Calculated properties

B3LYP gives ZrIrSn [P-62c] a formation energy per atom of -0.8 eV per atom.

vdW-DF2 predicts that spinel S4Sc2Zn has a formation energy per atom of -1.8 eV per atom.

r²SCANh predicts that manganese orthosilicate olivine has a formation energy per atom of -2.5 eV per atom. As measured, Mn2SiO4 (Pnma) has a formation enthalpy of -1730.5 kJ/mol (298 K).

r²SCAN+D3 gives K2CuIn3Se6 [C2/c] a formation energy per atom of -0.9 eV per atom.

HSE gives KO6Te2Y [No. 62] a formation energy per atom of -1.9 eV per atom.

HSE06+D3 predicts that intermetallic NbCo3 [No. 186] has a formation energy per atom of 0.0 eV per atom. Experiment gives NbCo3 (phase not stated) a formation enthalpy of -14.1 kcal/mol (298 K).

HSEsol predicts that Co2Al5 [P63/mmc] has a formation energy per atom of -0.3 eV per atom. In experiments on Co2Al5 (P63/mmc), the formation enthalpy is -70 kcal/mol (hexagonal).

vdW-DF-cx predicts that defect chalcopyrite zinc gallium selenide has a formation energy per atom of -0.6 eV per atom.

vdW-DF-cx gives hübnerite (manganese tungstate) a formation energy per atom of -2.1 eV per atom. When MnWO4 (P2/c) is measured, the formation enthalpy is -1305 kJ/mol (monoclinic, 298 K).

rVV10 predicts that B2 LuIr [Pm-3m] has a formation energy per atom of -0.9 eV per atom. In experiments on it, the formation enthalpy is -171 kJ/mol (298 K, high temperature calorimetry).

r²SCANh predicts that Al2Ca3O12Si3 [No. 230] has a formation energy per atom of -3.3 eV per atom. When Al2Ca3O12Si3 (Ia-3d) is measured, the formation enthalpy is -1583.8 kcal/mol, or -3.434 eV/atom (grossular).

rev-vdW-DF2 predicts that HT-lithium cobalt oxide has a formation energy per atom of -1.6 eV per atom. Experiment gives it a formation enthalpy of -679.6 kJ/mol (powder, 300 K).

GGA-PBEsol predicts that 1T-vanadium(II) chloride has a formation energy per atom of -1.2 eV per atom. Experimentally, it has a formation enthalpy of -452 kJ/mol (298 K).

optB88-vdW predicts that InNaO6Te2 [No. 61] has a formation energy per atom of -1.5 eV per atom.

PBE+D3 predicts that LaIr3 [R-3m] has a formation energy per atom of -0.5 eV per atom.

B3LYP gives Cs2CdGe3S8 [P212121] a formation energy per atom of -0.8 eV per atom.